Simulation summary

an optimally tuned hybrid with spin-orbit coupling gives Al₅As₃Se₃ (#25) a computed E_gap of 2.64 eV. an optimally tuned hybrid with spin-orbit coupling predicts that zinc-blende BeSe has a computed E_gap of 4.01 eV. In experiments on BeSe (F-43m), the band gap is 4.2 eV. an optimally tuned hybrid with spin-orbit coupling gives LuMoO4 (P-1) a computed E_gap of 2.39 eV. rev-vdW-DF2 gives orthorhombic HCl a computed E_gap of 5.62 eV. hybrid DFT (HSE06) gives Sb₂AsS₂ (#12) a computed E_gap of 0.68 eV. hybrid DFT (HSE06) predicts that WK₂Se₄ (#62) has a computed E_gap of 1.82 eV. HSEsol predicts that AlCuTe₂ (#122) has a computed E_gap of 2.24 eV. As measured, it has a band gap of 2.06 eV (approximate). hybrid DFT (HSE06) gives CdSiAsP (I212121) a computed E_gap of 1.83 eV. HSEsol gives MoMgN₂ (#194) a computed E_gap of 1.23 eV. hybrid DFT (HSE06) gives Cd₂CaAs₂ (#164) a computed E_gap of 0.97 eV. hybrid DFT (HSE06) gives Cu2MgSnSe4 (I-42m) a computed E_gap of 0.98 eV. hybrid DFT (HSE06) predicts that Na₃OI (#221) has a computed E_gap of 3.47 eV. DD-RSH-CAM with spin-orbit coupling gives ordered CdSe₀.₂₅S₀.₇₅ (#215) a computed E_gap of 2.41 eV. DD-RSH-CAM with spin-orbit coupling gives La4Ti3O12 (R-3) a computed E_gap of 5.48 eV. Measurements on La4Ti3O12 (R-3) find a band gap of 3.9 eV (powder, diffuse reflectance). hybrid DFT (HSE06) predicts that ordered MgSn₀.₅Si₀.₅N₂ (#121) has a computed E_gap of 2.70 eV. hybrid DFT (HSE06) gives ZnKAs (#187) a computed E_gap of 1.13 eV. an optimally tuned hybrid with spin-orbit coupling gives HfBa₂O₄ (#139) a computed E_gap of 5.52 eV. hybrid DFT (HSE06) gives BaSb₂O₇B₂ (#62) a computed E_gap of 4.24 eV. r2SCAN+rVV10 gives AgAsSe₂ (#166) a computed E_gap of 0.00 eV. When AgAsSe2 (rocksalt (B1), Fm-3m) is measured, the band gap is 0.9 eV. r2SCAN+rVV10 gives Al₂Nb₅C₃ (#166) a computed E_gap of 0.00 eV. hybrid DFT (HSE06) gives CuAu-ordered Ga₀.₅Al₀.₅As a computed E_gap of 1.84 eV. r2SCAN+rVV10 predicts that SbSiTe₃ (#148) has a computed E_gap of 0.72 eV. In the lab, SbSiTe3 (R-3) shows a band gap of 0.6 eV (powder, optical absorption edge). DFT (r2SCAN) predicts that Sc₅Ge₂Bi₂ (#64) has a computed E_gap of 0.00 eV. hybrid DFT (HSE06) predicts that Rb₂B₂Se₇ (#15) has a computed E_gap of 2.81 eV.